Calculations on Ti9NbZn2 in P4/mmm, No. 123 with r2SCAN yield a ⟨V_Bader⟩(Ti) of 14.4 Å^3, a ⟨V_Bader⟩(Nb) of 26.9 Å^3 and a ⟨V_Bader⟩(Zn) of 21.9 Å^3.
Calculations on Hf5CuZn4 in P4/mmm, No. 123 with r2SCAN yield a (ρλ)_max (worst transport axis) of 79.1 ×10⁻¹⁶ Ω m².
Calculations on C4H8B8N2 in C2/c, No. 15 with r2SCAN+rVV10 yield an elastic tensor component C46 of -0.4 GPa.
With r2SCAN, we obtain for MgCo2Si in P4/mmm a largest sphere-integrated spin magnetic moment of 0.65 μ_B.
Calculations on TiW2Ru5B2 in P4/mbm with r2SCAN yield a CIELAB lightness L* of 80, a CIELAB a* (+ red, − green) of 0.00, a CIE b* of -2 and a C* value in CIELAB color space of 2.
With r2SCAN, we obtain for ScMn2B2 in I4/mmm, No. 139 an average interband ε₂ between 800 and 2500 nm of 25.
With r2SCAN, we obtain for Mg2B24C in P-4n2, No. 118 an elastic tensor component C11 of 523 GPa, an elastic tensor component C12 of 76.6 GPa, an elastic tensor component C13 of 56.9 GPa, an elastic tensor component C33 of 511 GPa, an elastic tensor component C44 of 200 GPa and an elastic tensor component C66 of 186 GPa.
Calculations on Li6NiF8 in Fm-3m, No. 225 with r2SCAN+U shifted to the HSE06 gap yield a photon energy hν at the 10 per micron onset of direct absorption of 8.63 eV, a direct contribution to the absorption coefficient at 589 nm of 0.00 per μm and a limiting efficiency of a 0.5-micrometre-thick solar cell based on the direct absorption spectrum of 0.0 %.
With r2SCAN, we obtain for Y2ZnIn2 in Amm2 an Y 4d orbital occupancy per atom of 2.2, an Y 4d-band center vs. E_F (occupied states) of -1.77 eV, a Zn 3d orbital occupancy per atom of 9.9, a Zn 3d-band center vs. E_F (occupied states) of -7.36 eV, an In 5s orbital occupancy per atom of 1.2 and an In 5s-band center vs. E_F (occupied states) of -5.84 eV.
Calculations on C8H4N16O2 in P21/c, No. 14 with r2SCAN+rVV10 yield an effective mass of electrons along the crystallographic b axis of 13 m_0 and an electron effective mass along the c axis of 48 m_0.
Calculations on Sc2TaPt9 in P4/mmm with r2SCAN yield a Sc 3d partial density of states at the Fermi level per eV per Sc atom of 0.041, a Ta 5d partial density of states at the Fermi level per eV per Ta atom of 0.097 and a Pt 5d partial density of states at the Fermi level per eV per Pt atom of 0.38.
With r2SCAN, we obtain for LiYAc2S5 in Cmc21, No. 36 a V_zz at the Li nucleus of 0.198 ×10²¹ V/m², a η_Q(Li) of 0.29, a Li quadrupolar coupling constant C_Q (absolute value) of 0.191 MHz, a highest nuclear quadrupole resonance frequency of lithium of 0.097 MHz, a V_zz at the Y nucleus of -3.94 ×10²¹ V/m² and a η_Q(Y) of 0.97.
Calculations on GeV2O6 in P-1, No. 2 with r2SCAN+U yield an elastic tensor component C45 of 0.4 GPa, an elastic tensor component C46 of 2.8 GPa and an elastic tensor component C56 of -3.5 GPa.
Calculations on YTiAs in P4/nmm, No. 129 with r2SCAN yield a magnetization M of 0.20 μB per atom.
Calculations on Ba2NbMoO6 in Fm-3m, No. 225 with r2SCAN+U yield a shortest Nb–O distance of 2.00 Å, a shortest Mo–O distance of 2.12 Å and a shortest Ba–O distance of 2.91 Å.
Calculations on Na3Ce2YSe6 in C2/m, No. 12 with r2SCAN+rVV10 yield a ⟨V_Bader⟩(Na) of 9.7 Å^3, a ⟨V_Bader⟩(Ce) of 21.0 Å^3, a ⟨V_Bader⟩(Y) of 15.3 Å^3 and a ⟨V_Bader⟩(Se) of 38.9 Å^3.
With r2SCAN, we obtain for Sc6SiTe2 in Pnma, No. 62 a ⟨V_Bader⟩(Sc) of 16.5 Å^3, a ⟨V_Bader⟩(Si) of 33.4 Å^3 and a ⟨V_Bader⟩(Te) of 36.7 Å^3.
With r2SCAN, we obtain for LaInGe in P3m1, No. 156 an enthalpy of formation of -0.74 eV/atom.
Calculations on K3Sr2BiO6 in C2/m with r2SCAN yield a ⟨V_Bader⟩(K) of 19.6 Å^3, a ⟨V_Bader⟩(Sr) of 17.1 Å^3, a ⟨V_Bader⟩(Bi) of 13.5 Å^3 and a ⟨V_Bader⟩(O) of 16.8 Å^3.
With r2SCAN with spin–orbit coupling, we obtain for GaPO4 in Cc, No. 9 an electronic band gap at the r2SCAN+SOC level of 5.30 eV. Experimentally, GaPO4 (P3121) has a band gap of 7.1 eV.
Calculations on Al6Am4PoO12 in I-43m, No. 217 with r2SCAN yield a η_Q(O) of 0.28, an O quadrupolar coupling constant C_Q (absolute value) of 1.47 MHz and a highest nuclear quadrupole resonance frequency of oxygen of 0.433 MHz.
With r2SCAN+rVV10, we obtain for C18H24CuN6O6 in P-1, No. 2 a C 2p orbital occupancy per atom of 2.6, a centre of gravity of the occupied C 2p states with respect to the top of the valence band of -5.68 eV, an O 2p orbital occupancy per atom of 4.8 and a centre of gravity of the occupied O 2p states with respect to the top of the valence band of -4.16 eV.
With r2SCAN+rVV10, we obtain for (NH4)2Zn(H2P2O7)2·2H2O in P-1, No. 2 a N 2p orbital occupancy per atom of 4.2, a centre of gravity of the occupied N 2p states with respect to the top of the valence band of -6.66 eV, a H 1s orbital occupancy per atom of 0.4, a centre of gravity of the occupied H 1s states with respect to the top of the valence band of -6.93 eV, a Zn 3d orbital occupancy per atom of 10 and a centre of gravity of the occupied Zn 3d states with respect to the top of the valence band of -3.06 eV.
Calculations on YPt6In in P4/mmm, No. 123 with r2SCAN yield a bulk elastic modulus of 201 GPa.